Computed values

optB86b-vdW gives a two-dimensional crystal of ZrSnS<sub>2</sub>Se<sub>2</sub> in P2/m (2-layer) a calculated bandgap of 0.00 eV.

vdW-DF2 gives P substituting for N in rock-salt ZrN in Fm-3m (6.25% P) a DOS within ~0.4 eV of E<sub>F</sub> of 0.334 states/eV per atom.

PBE+rVV10L predicts that In substituting for Cd in PbCdI4 in P3m1 (1 in 4) (remark: doubtful: the moment doesn't fit the electron count, so bands are partly filled on this k-mesh) has a M<sub>tot</sub> per cell of 0.567 Bohr magnetons and a maximum local spin moment of 0.164 Bohr magnetons.

rev-vdW-DF2 predicts that a Mo<sub>W</sub><sup>0</sup> center in ordered W<sub>0.5</sub>Mo<sub>0.5</sub>Se<sub>0.5</sub>Te<sub>1.5</sub> in P3m1 (24-atom simulation cell, with respect to the elemental phases) has a formation energy of -0.54 eV.

r²SCAN gives a neutral C interstitial in rock-salt HfN in Fm-3m (32-atom cell) a DOS within ~0.4 eV of E<sub>F</sub> of 0.251 states/eV per atom.

GGA-PBEsol predicts that a slab model of the (110) surface of PtAl (thickness of about 13 Å, with substitution of the outermost Al by Mn) has a total magnetic moment per atom of 0.70 Bohr magnetons per atom.

MACE-MPA-0 (machine-learned potential) predicts that yttrium(III) oxide (Y<sub>2</sub>O<sub>3</sub>) in Pbcn has a formation energy of -3.64 eV per atom. When Y2O3 (cubic, Ia-3) is measured, the formation enthalpy is -455.4 kcal/mol (298 K).

HSE06@PBE gives MgZn2O3 in P3m1 a calculated width of the largest electronic gap close to E<sub>F</sub> of 2.869 eV and a calculated E<sub>gap</sub> (HOMO-LUMO) of 2.869 eV. Experiment gives MgZn2O3 (alloy, P63mc) a band gap of 3.99 eV (film, optical transmission).

PBEsol+D3(BJ) gives a two-dimensional crystal of ordered BiOCl<sub>0.75</sub>Br<sub>0.25</sub> in Amm2 (1L) a calculated bandgap of 2.46 eV.

SevenNet-0+D3(BJ) (machine-learned potential) predicts that scheelite-type silver(I) perrhenate (0 0 1) (5.8 Å thick) has an E<sub>surf</sub> of 0.36 J m-2.

r²SCAN+rVV10 predicts that a (1 1 0)-oriented surface of elemental tantalum (Ta) in Im-3m (11.6 Å thick) (remark: doubtful: it includes the strain energy of another functional's geometry) has an E<sub>surf</sub> of 2.81 J m-2. In the lab, Ta (Im-3m) shows a mean surface energy of 2.5 J/m² (at the melting point).

PET-OMat-S (machine-learned potential) gives TlSbSn<sub>2</sub>O<sub>6</sub> (0 1 0) in Amm2 (8.6 Å thick) an E<sub>surf</sub> of 0.43 J m-2.